{"formula": "trigonal Ca2Ni3CuSi2(11-20) surface", "sg": "P3m1, No. 156", "case": "6.0 Å film", "xc": "HSE06", "work function [eV]": 3.7}
{"formula": "orthorhombic Ti3Ni2Si3", "sg": "Cmcm, No. 63", "case": "neutral Ni vacancy, 48-atom cell, from the pure elements", "xc": "PBEsol", "defect formation energy [eV]": 1.9}
{"formula": "trigonal Cs2BiF6(10-10) surface", "sg": "P-3m1, No. 164", "case": "5.6 Å film", "xc": "PBEsol", "work function [eV]": 5.0}
{"formula": "EuHCl", "sg": "P4/nmm", "case": "La substituting for Eu, 1 in 8", "xc": "M06-SX", "remark": "doubtful", "net spin moment of the cell [μB]": 49.5, "largest spin moment on one atom [μB]": 6.810}
{"formula": "orthorhombic La4Cu3S4O4", "sg": "Fmm2, No. 42", "case": "neutral native La interstitial, 30-atom cell, from the pure elements", "xc": "r2SCAN", "defect formation energy [eV]": -1.0}
{"formula": "L12 Pt3Al", "measured": "Pt3Al (P4/mbm): formation enthalpy -280 kJ/mol (quoted from the de Boer 1988 and Pretorius 1991 compilations)", "xc": "r2SCAN", "energy of formation [eV per atom]": -0.7}
{"formula": "cubic Ca4Al6O13", "sg": "I-43m, No. 217", "xc": "MS-B86bl", "calculated widest gap near the Fermi level [eV]": 4.522, "calculated gap between filled and empty levels [eV]": 4.522}
{"formula": "majindeite (Mg2Mo3O8)", "case": "substitutional Fe on the Mg site (4-fold site), 1 in 4", "xc": "AM05", "net spin moment of the cell [μB]": 4.015}
{"formula": "orthorhombic Hf3Pt2PdZnIn2(010) surface", "sg": "Amm2, No. 38", "case": "12.9 Å film", "xc": "vdW-DF-cx", "density of states within about 0.2 eV of the Fermi level [states/eV per atom]": 0.686}
{"formula": "monoclinic Mg4Se2I3Br", "sg": "Cm, No. 8", "xc": "rVV10", "bulk modulus [GPa]": 27}
{"formula": "tetragonal Ba2GeO4(001) surface", "sg": "I4/mmm, No. 139", "case": "19.4 Å film", "xc": "r2SCAN", "ionization potential [eV]": 3.1}
{"formula": "Zn4TeS3", "sg": "P-43m", "xc": "HSE06", "remark": "doubtful: it includes the strain energy of another functional's geometry", "energy of mixing from ZnS and ZnTe in the F-43m structure [meV/atom]": 51.84}
{"formula": "trigonal MnRh3Ga2", "sg": "P-3m1, No. 164", "xc": "PBEsol", "net moment [μB per atom]": 0.7}
{"formula": "orthorhombic Sn2STe(010) surface", "sg": "Pmc21, No. 26", "case": "13.8 Å film", "xc": "r2SCAN", "electron affinity [eV]": 4.2}
{"formula": "cubic perovskite BaNbO3", "case": "substitutional Li on the Nb site, 1 in 8", "xc": "HSE06", "substitution energy [eV]": -1.2}
{"formula": "rhombohedral NiCu8Ga6(10-11) surface", "sg": "R-3, No. 148", "case": "11.0 Å film", "xc": "HSEsol", "density of states within about 0.2 eV of the Fermi level [states/eV per atom]": 0.265}